Simulation summary

According to PBE, Al2PAs [P3m1] (+1.2% shear strain between [0001] and [1-100]) has a theoretical direct band gap of 1.900 eV.
At the PBE0@PBE level, matlockite-type SrFCl [P4/nmm] shows a theoretical direct band gap of 8.123 eV.
At the r²SCAN level, Li2NbBiO6 [R-3] shows a theoretical direct band gap of 1.724 eV.
At the PBE+D3 level, Ge$_2$SSe$_3$ [C2] (+1.6% [001] uniaxial strain, lateral dimensions fixed) shows a theoretical direct band gap of 1.863 eV.
According to PBE0, YVO$_4$ (yttrium orthovanadate) [Cmmm] (at a pressure of 7.5 GPa) has a theoretical direct band gap of 2.957 eV. When YVO4 (I41/amd) at ambient pressure is measured, the optical gap is 4.0 eV (approximate absorption edge).
At the PBE+D3 level, C [P43212] shows a theoretical direct band gap of 5.543 eV. When C (diamond) is measured, the smallest direct gap is 7.3 eV (E0' transition).
According to GW (G0W0@PBE), CsBr$_2$F [P4/mmm] has a theoretical direct band gap of 4.298 eV.
At the HSE03 level, GeSi2O6 [C2] (+0.8% uniaxial strain along [100]) shows a theoretical direct band gap of 6.546 eV.
At the PBE level, rhombohedral BFO [R3c] (under biaxial strain of +2% in the (0001) plane) (remark: doubtful) shows a theoretical direct band gap of 1.057 eV.
At the r²SCAN level, wurtzite LiF [P63mc] (-2% biaxial strain in the (0001) plane) shows a theoretical direct band gap of 8.736 eV. As measured, unstrained LiF (rock salt, Fm-3m) has a band gap of 13.7 eV (mostly low-temperature values).
At the r2SCAN+D3(BJ) level, In$_2$PBr [R3m] shows a theoretical direct band gap of 1.453 eV.
At the HSE06 level, SiO$_2$ (silicon dioxide) [C222$_1$] (under biaxial strain of -3% in the (100) plane) shows a theoretical direct band gap of 7.648 eV. As measured, unstrained SiO2 (P42/mnm) has an optical gap of 8.75 eV (single crystal, 290 K, optical absorption threshold).
At the HSE06 level, 2H-silver cobalt oxide [P6$_3$/mmc] (under biaxial strain of +2.25% in the (0001) plane) (remark: doubtful: the step to a band edge, which was taken from another method's bands, may not hold here) shows a theoretical direct band gap of 2.974 eV.
According to PBE+D3(BJ), PbSnP$_2$ [R3m] has a theoretical direct band gap of 0.729 eV.
According to PBE0, orthorhombic BaI2 [Pnma] has a theoretical direct band gap of 5.176 eV.
At the r²SCAN level, Li$_2$PdH$_4$ [I4/mmm] shows a theoretical direct band gap of 2.385 eV.
At the HSE06 level, ZnCdGa$_4$O$_8$ [F$\bar{4}$3m] shows a theoretical direct band gap of 3.751 eV.
According to PBEsol, SnSi$_2$O$_6$ [C2] (+3.6% [001]/[010] shear strain) has a theoretical direct band gap of 3.480 eV.
According to PBEsol, SnC (tin carbide) [P3m1] has a theoretical direct band gap of 1.304 eV.
At the PBEsol+D3(BJ) level, GeSi$_5$N$_8$ [I$\bar{4}$] shows a theoretical direct band gap of 3.595 eV.
According to HSE06@PBE, Mg$_5$HgSTe$_2$Se$_3$ [Cm] (under biaxial strain of +2.4% in the (100) plane) has a theoretical direct band gap of 2.063 eV.
At the HSE06@PBE level, YLuTa$_2$O$_8$ [P2] (under biaxial strain of +2.4% in the (010) plane) shows a theoretical direct band gap of 6.257 eV.
According to WC, Y$_3$AlN$_4$ [P3m1] (in the unit cell of In$_3$AlN$_4$) has a theoretical direct band gap of 2.695 eV.
At the rev-vdW-DF2 level, YScN$_2$ [P4/mmm] (remark: doubtful: the gap is so narrow that the bands may be crossed or inverted) shows a theoretical direct band gap of 0.024 eV.
At the WC level, CaAl$_2$S$_4$ (calcium thioaluminate) [Fd$\bar{3}$m] shows a theoretical direct band gap of 2.581 eV. In experiments on CaAl2S4 (Fddd), the optical gap is 4.83 eV (at 13 K, by optical absorption, on a single crystal).
According to PBE, GaLuO$_3$ [R$\bar{3}$] has a theoretical direct band gap of 3.868 eV.
According to HSE06@PBE, an atomically thin sheet of BiSb$_3$S$_6$ has a theoretical direct band gap of 1.919 eV.
At the LDA level, wurtzite cadmium selenide [P6$_3$mc] shows a theoretical direct band gap of 0.420 eV. In the lab, it shows a band gap of 1.7 eV (300 K).
According to revPBE, PbCdS$_2$O$_6$ [Pm] (under biaxial strain of -0.75% in the (001) plane) has a theoretical direct band gap of 3.380 eV.
At the HSE06@PBE level, K$_2$TaNbO$_6$ [P4mm] shows a theoretical direct band gap of 4.285 eV.
According to HSE06@PBE, SrZrO$_3$ (strontium zirconium oxide) [Cm] has a theoretical direct band gap of 5.427 eV.
According to PBEsol, SrAl2ZrO6 [Imm2] has a theoretical direct band gap of 3.453 eV.